Calculated properties

* CsCaMnCl6 (C2, No. 5), (100)-oriented surface, 10.4 Å thick film: HSE06 mean nearest-neighbour distance 2.495 angstrom, slab thickness d between the centres of the outermost atoms 9.454 angstrom, minimum distance between any two atoms 2.210 angstrom
* Ba3Mg4La (P4/mmm, No. 123), (110)-oriented surface, 5.9 Å thick film: PBEsol (remark: doubtful: this method may have relaxed the cell to another structure than the given one) near-Fermi-level density of states (DOS, window half-width ≈ 0.2 eV) 1.470 states/eV per atom
* TaO2F (Imma), Hf substituting for Ta, 1 in 8: GAM theoretical largest gap near E_F 2.550 eV, theoretical HOMO-LUMO energy gap ΔE_HL 0.000 eV [measured: undoped TaO2F (perovskite-type with empty A site, Pm-3m): band gap 4.1 eV (powder, diffuse reflectance)]
* TaSi3C4 (P3m1, No. 156), substitutional B impurity at the C site (site 3 of 4), substitution level 1/16: optB88-vdW (remark: doubtful: the average over energy may be far from the value at the Fermi level itself, and can even change the other way) near-Fermi-level density of states (DOS, window half-width ≈ 0.4 eV) 0.228 states/eV per atom
* Ba2V3O9 (P2_1, No. 4), substitutional K impurity at the Ba site (10-fold site), substitution level 1/4: HSE06 (remark: doubtful) theoretical largest gap near E_F 1.981 eV
* WMoSeTe3 (Pmm2, No. 25), neutral W vacancy (next to 2 Se and 4 Te), 24 atoms per supercell, pure elements as reference: HSE06 (remark: doubtful: it includes the strain energy of another functional's geometry) formation enthalpy 3.88 eV
* LaTi14Se12 (Cm): r2SCAN lattice parameter a 13.93 angstrom, b 10.72 angstrom, lattice parameter c 9.577 angstrom
* Ni2AuIn4 (R-3m, No. 166), (10-11)-oriented surface, 10.7 Å thick film: PBEsol theoretical band gap 0.00 eV
* SrRhZn (P4/nmm): r2SCAN near-Fermi-level density of states (DOS, window half-width ≈ 0.2 eV) 0.437 states/eV per atom
* ScCrW4 (Cm, No. 8): PET-OMat-S (machine-learned potential) ΔH_f 0.13 eV per atom
* CaOF (C2/m, No. 12), substitutional N impurity at the O site, substitution level 1/8: B3LYP theoretical largest gap near E_F 2.756 eV, theoretical HOMO-LUMO energy gap ΔE_HL 2.756 eV, net spin magnetic moment per cell 1 μB, largest on-site spin moment 0.472 μB
* A15 Cr3Ir: r2SCAN+SOC near-Fermi-level density of states (DOS, window half-width ≈ 0.4 eV) 1.293 states/eV per atom